Computed values

HSE gives GaSb2BAs4 in P3m1, #156 a lowest optical phonon frequency at Γ (imaginary shown as negative) of -25.24 cm⁻¹.
r²SCAN gives Cd3BeS3Te in R3m (remark: doubtful) an orientationally averaged effective hole mass (harmonic average) of 0.490 m₀.
AM05 predicts that SrRuNiSi2 in I-4m2, #119 has an atomic volume of 17 Å³ per atom.
HSE gives Ti5Ru in Cmmm, #65 an atomic volume of 16 Å³ per atom.
r²SCAN gives CaPt2SiGe in I4mm, #107 a ΔHf of -0.9 eV atom⁻¹.
optB88-vdW gives Ti3Zn2Ga in P4/mmm an average DOS within approximately ±0.2 eV of the Fermi level of 0.997 states/eV per atom.
PBEsol+SOC gives MgLa3N in Pm-3m an atomic volume of 26 Å³ per atom.
PET-OMat-S (machine-learned potential) gives MgScCuAg3 in R3m, #160 an atomic volume of 18 Å³ per atom.
GGA-PBEsol gives ordered BeS0.5Te0.5 in I-42d, #122 ((001) plane strained biaxially by +3.6%) a lowest optical phonon frequency at Γ (imaginary shown as negative) of 119.8 cm⁻¹, a mean high-frequency relative permittivity of 6.756, a static refractive index n(0) averaged over directions of 2.599 and a birefringence (ne − no) of -0.050.
r²SCAN predicts that ordered AlP0.4As0.2Sb0.4 in R3m, #160 ((0001) plane strained biaxially by -3%, remaining dimensions unchanged) has a mean distance to the closest neighbouring atom of 2.426 Å, a min. Al–1NN distance of 2.347 Å and a maximum first-shell bond length around aluminum of 2.622 Å.
PET-OMat-S (machine-learned potential) predicts that CdScSe2 in P4/mmm, #123 has a ΔHf of -1.0 eV atom⁻¹.
GGA-PBEsol predicts that Na2Li2SnO4 in C2/m, #12 (-1.5% [100] uniaxial strain) has a lowest optical phonon frequency at Γ (imaginary shown as negative) of 155.1 cm⁻¹, a mean high-frequency relative permittivity of 3.227 and a static refractive index n(0) averaged over directions of 1.796.
GGA-PBEsol gives In3AlSbPAs2 in Cm a calculated electronic band gap of 0.0 eV.
HSE gives VPd6In in P4/mmm, #123 a calculated electronic band gap of 0.0 eV.
MACE-MPA-0 (machine-learned potential) gives CuGeF6 in P-1, #2 a lowest optical phonon frequency at Γ (imaginary shown as negative) of 78.74 cm⁻¹.
OFR2 gives CrB-type NbB ((010) plane strained biaxially by +1.5%) an atomic volume of 12 Å³ per atom. In the lab, unstrained NbB (Cmcm) shows a volume of 11.39 Å³/atom (diffraction).
r²SCAN+D3(BJ) predicts that rhombohedral KNbO3 in R3m (+2% biaxial strain in the (11-20) plane, other dimensions held) (remark: without LO-TO splitting) has a maximum zone-center phonon frequency (no LO-TO splitting) of 609 cm⁻¹. In experiments on unstrained KNbO3 (R3m), the highest zone-centre phonon is 600 cm⁻¹ (A1(TO) frequency).
HISS gives KAlO2 in Pna2_1, #33 an atomic volume of 14 Å³ per atom. Experiment gives KAlO2 (Pbca) a volume of 14.35 Å³/atom (300 K, diffraction).
GGA-PBEsol predicts that Ta2Mo2CN3 in Pm has an average DOS within approximately ±0.2 eV of the Fermi level of 0.261 states/eV per atom, a modulus of rigidity (Hill average) of 241.9 GPa, a Young's modulus E in the Hill approximation of 594.7 GPa, a ν (Hill average) of 0.229, an aggregate compressional wave velocity VP of 7.516 km s⁻¹ and a transverse sound velocity vt of the polycrystalline aggregate of 4.455 km s⁻¹.
SCAN predicts that ZrRuIr6 in P4/mmm has an atomic volume of 14 Å³ per atom.
rVV10 gives Sn4SSe7 in P3m1 a lowest optical phonon frequency at Γ (imaginary shown as negative) of 16.55 cm⁻¹.
GGA-PBEsol gives In3Al4P3As4 in R3m, #160 an elastic tensor component C13 of 38.52 GPa, an elastic tensor component C33 of 134.3 GPa, an elastic tensor component C44 of 30.87 GPa, a ν (Hill average) of 0.282, a HV (empirical estimate) of 5.345 GPa and an aggregate compressional wave velocity VP of 5.273 km s⁻¹.
GW (G₀W₀@r²SCAN) predicts that anti-Ruddlesden–Popper Ca4As2O has a calculated minimum direct band gap of 2.799 eV.
vdW-DF2 gives RbBiS2 in R-3m, #166 a ΔHf of -1.1 eV atom⁻¹.